According to r2SCAN+D4, NbWNO7 (space group Imm2) has a formation energy of -1.9 eV per atom.

According to r2SCAN, Li<sub>3</sub>Pd<sub>2</sub>Pt (space group #167) has an electron-phonon resistivity at 300 K of 4 micro-ohm cm.

At the r2SCAN level, PrBiO<sub>3</sub> (space group #62) shows a density of 7.82 g/cm3 and a ΔE vs. competing phases of 87 meV atom⁻¹.

According to HSE06, KVCl<sub>6</sub> (space group #15) has a calculated electronic band gap of 1.8 eV.

According to PBE, CsIn<sub>2</sub>As<sub>2</sub> (space group #139) has a density of 5.00 g/cm3, a cohesion energy of 2.58 eV per atom and an electronic DOS g(E<sub>F</sub>) of 0.21 per eV per atom.

At the PBEsol level, brannerite-type ZnV<sub>2</sub>O<sub>6</sub> shows a total (electronic + ionic) dielectric constant of 22. In the lab, it shows a static permittivity of 14.6 (polycrystal, microwave dielectric measurement).

According to r2SCAN, LiPdCu (space group Cmmm) has a formation energy of -0.2 eV per atom.

At the HSE06+D3 level, MoTe<sub>2</sub> (space group #194) shows an average volume per atom of 23 Å3/atom. As measured, MoTe2 (P63/mmc) has a volume of 24.96 Å³/atom (diffraction).

At the r2SCAN level, SrGa<sub>2</sub>O<sub>4</sub> (space group #4) shows an average electron effective mass of 0.38 m0.

According to r2SCAN+rVV10, ordered Cd<sub>0.5</sub>Zn<sub>0.5</sub>Te (space group #160) has an average volume per atom of 31 Å3/atom.

At the r2SCAN level, Sr3O2(O2) (space group Imm2) shows a magnetic moment per atom of 0.0 μB per atom.

At the PBEsol level, beta1-NiZn (space group P4/mmm) shows a logarithmically averaged phonon energy ħω_log of 17.0 meV and a λ<sub>ep</sub>⟨(ħω)²⟩ of 48 meV².

According to r2SCAN+rVV10, CsSnBr<sub>2</sub>Cl (space group #14) has a magnetic moment per atom of 0.0 μB per atom.

At the r2SCAN level, BaRh6P4 (space group P-6m2) shows a formation energy of -0.8 eV per atom.

At the r2SCAN+rVV10 level, Li<sub>5</sub>Cu<sub>2</sub>Si<sub>2</sub> (space group #164) shows an average volume per atom of 13 Å3/atom.

At the r2SCAN level, K2TiH6 (space group P-62m) (element: K) shows a K EFG V<sub>zz</sub> of 3.39 10²¹ V/m², a η<sub>Q</sub>(K) of 0.00, a ³⁹K QCC of 4.95 MHz and a ν<sub>NQR</sub>(³⁹K) of 2.47 MHz.

According to r2SCAN+rVV10, NaBeP (space group P63/mmc) has a formation energy of -0.6 eV per atom.

According to r2SCAN+rVV10, KVF<sub>6</sub> (space group #148) has a frequency of the lowest-lying optical mode of 79 1/cm, a maximum zone-center phonon frequency with LO-TO splitting of 763 1/cm and a K vibrational wavenumber (in phase with its own images) of 124 1/cm.

At the r2SCAN+rVV10 level, NaLiNb<sub>2</sub>O<sub>6</sub> (space group #146) shows a magnetic moment per atom of 0.0 μB per atom.

At the r2SCAN level, BaThPd<sub>2</sub>P<sub>2</sub> (space group #194) shows a magnetic moment per atom of 0.0 μB per atom.

At the HSE06+D3 level, KSnAs (space group #160) shows a calculated minimum direct band gap of 1.21 eV, a density of 4.34 g/cm3 and a ΔE vs. competing phases of 9 meV atom⁻¹.

According to r2SCAN+rVV10, KZnAs (space group #194) has an average volume per atom of 26 Å3/atom. In the lab, it shows a volume of 26.43 Å³/atom (diffraction).

At the r2SCAN+rVV10 with independent particles and HSE06's gap level, Na<sub>4</sub>ZnPCl<sub>3</sub> (space group #164) shows an ε<sub>∞</sub> (IPA) of 4.02, a polarization-dependent absorption edge shift of 1.17 eV, a maximum theoretical power conversion efficiency (PCE) of a solar absorber layer 500 nm thick of 12.7 % and an absorption coefficient at 589 nm of 0.00 per μm.

According to isotropic Eliashberg theory in PBEsol, PtAg<sub>4</sub>AlO<sub>2</sub> (space group #164) has an isotropic Eliashberg T<sub>c</sub> of 0.0 K.